Computed values

## In5ScN6 (Cm)
mBJ results
computed lowest direct bandgap: 1.518 eV

## SrTiO3 (strontium titanate) (R3m), (11-20) plane strained biaxially by +0.75%
GW (G₀W₀@PBE) results
computed lowest direct bandgap: 4.259 eV
measured: unstrained SrTiO3 (cubic perovskite, Pm-3m): smallest direct gap = 3.77 eV (single crystal, 300 K, spectroscopic ellipsometry)